First-principles data

With HSE06, we obtain for Na2SrMg(PO4)2 (C2/c) a calculated Eg^dir of 7.12 eV. Calculations on fergusonite LuNbO4 (C2/c) with HSE06 yield a calculated Eg^dir of 5.32 eV and a calculated Eg (with SOC) of 5.23 eV. With HSE06, we obtain for La3Lu2Ga3O12 (lanthanum lutetium gallium oxide) (Ia-3d) a calculated Eg^dir of 4.76 eV and a calculated Eg (with SOC) of 4.72 eV. Calculations on K8Zn4Ge4O15(O2) (P21) with HSE06 yield a calculated Eg^dir of 4.37 eV and a calculated Eg (with SOC) of 4.37 eV. Calculations on CaHg2ZnTe4 (calcium mercury zinc telluride) (I-42m) with r2SCAN+rVV10 yield a calculated Eg^dir of 0.69 eV. Calculations on Li2Ca6Mg3ZrS12 (C2) with r2SCAN+rVV10 yield a calculated Eg^dir of 2.49 eV. With HSE06, we obtain for MgThN2 (magnesium thorium nitride) (R-3m) a calculated Eg^dir of 3.19 eV and a calculated Eg (with SOC) of 2.29 eV. With HSE06, we obtain for Na2Mg5Al18O32F2 (R-3m) a calculated Eg^dir of 5.77 eV. With HSE06, we obtain for Rb4NaCuO3 (rubidium sodium copper oxide) (Immm) a calculated Eg^dir of 2.55 eV and a calculated Eg (with SOC) of 2.46 eV. Calculations on WSi2N4 (R3m) with HSE06 yield a calculated Eg^dir of 3.01 eV and a calculated Eg (with SOC) of 2.58 eV. With HSE06, we obtain for SrCaFe2O5 (strontium calcium iron oxide) (P2_12_12_1) a calculated Eg^dir of 3.32 eV. Calculations on TlScSiS4 (P21) with HSE06 yield a calculated Eg^dir of 3.15 eV and a calculated Eg (with SOC) of 3.07 eV. With HSE06, we obtain for Cs5AuI4 (C2/m) a calculated Eg^dir of 3.96 eV. With HSE06, we obtain for BaBe2As2 (barium beryllium arsenide) (I4/mcm) a calculated Eg^dir of 1.81 eV and a calculated Eg (with SOC) of 1.46 eV. Measurements on CaO2 (I4/mmm) find a density of 3.23 g/cm³. Calculations on CaO2 (calcium oxide) (C2/c) with HSE06 yield a calculated Eg^dir of 5.90 eV, a volumetric mass density of 3.13 g/cm³ and an E_hull (compound itself excluded from the hull) of 15 meV atom⁻¹. When As2Te3 (monoclinic, C2/m) is measured, the band gap is 1.0 eV (0 K). Calculations on As2Te3 (Pnma) with HSE06 yield a calculated Eg^dir of 0.67 eV. With HSE06, we obtain for LaMg2PN4 (I-42m) a calculated Eg^dir of 3.91 eV, a calculated Eg (with SOC) of 3.77 eV, a volumetric mass density of 4.69 g/cm³ and an E_hull (compound itself excluded from the hull) of 21 meV atom⁻¹. With HSE06, we obtain for MgNiO2 (I41/amd) a calculated Eg^dir of 5.25 eV, a volumetric mass density of 5.22 g/cm³ and an E_hull (compound itself excluded from the hull) of -1 meV atom⁻¹. Calculations on Na2B4N5H (Pnma) with HSE06 yield a calculated Eg^dir of 4.03 eV. With HSE06, we obtain for Be3TeSe2 (Cmc21) a calculated Eg^dir of 3.61 eV. With r2SCAN, we obtain for Pb2CuBS4 (I-4) a calculated Eg^dir of 0.95 eV and a calculated Eg (with SOC) of 0.23 eV. With HSE06, we obtain for Na2(BH4)Cl (P-3m1) a calculated Eg^dir of 6.69 eV. Experiment gives KCuHfSe3 (P21/m) a band gap of 1.3 eV (powder, diffuse reflectance). Calculations on KCuHfSe3 (potassium copper hafnium selenide) (P2_1/m) with HSE06 yield a calculated Eg^dir of 1.15 eV and a calculated Eg (with SOC) of 1.11 eV. With HSE06, we obtain for Mo3As5Te2 (I4/mmm) a calculated Eg^dir of 1.38 eV and a calculated Eg (with SOC) of 1.15 eV. With HSE06, we obtain for Cs3Sc3Te2Se4 (P-3m1) a calculated Eg^dir of 1.63 eV and a calculated Eg (with SOC) of 0.59 eV. Experiment gives InN (phase not stated) a band gap of 0.7 eV (approximate, revised value). Experiment gives InN (wurtzite, P63mc) a band gap of 0.69 eV (298 K). With HSE06, we obtain for InN (indium nitride) (R3m) a calculated Eg^dir of 0.63 eV and a calculated Eg (with SOC) of 0.62 eV. Calculations on AcP (Fm-3m) with HSE06 yield a calculated Eg^dir of 0.75 eV and a calculated Eg (with SOC) of 0.47 eV. With HSE06, we obtain for PtSiS (Pca2_1) a calculated Eg^dir of 2.35 eV and a calculated Eg (with SOC) of 1.84 eV. Calculations on Be4SeS3 (P6_3mc) with HSE06 yield a calculated Eg^dir of 4.60 eV, a volumetric mass density of 2.93 g/cm³ and an E_hull (compound itself excluded from the hull) of 16 meV atom⁻¹. With r2SCAN, we obtain for Sr2CeO4 (strontium cerium oxide) (Pbam) a calculated Eg^dir of 2.65 eV. Experiment gives CuTaO3 (R-3c) a band gap of 2.23 eV (powder, diffuse reflectance). Calculations on CuTaO3 (R-3) with HSE06 yield a calculated Eg^dir of 3.25 eV, a calculated Eg (with SOC) of 3.21 eV, a volumetric mass density of 8.03 g/cm³ and an E_hull (compound itself excluded from the hull) of 118 meV atom⁻¹. Calculations on Mg2In2N3 (magnesium indium nitride) (P-3m1) with r2SCAN yield a calculated Eg^dir of 0.53 eV.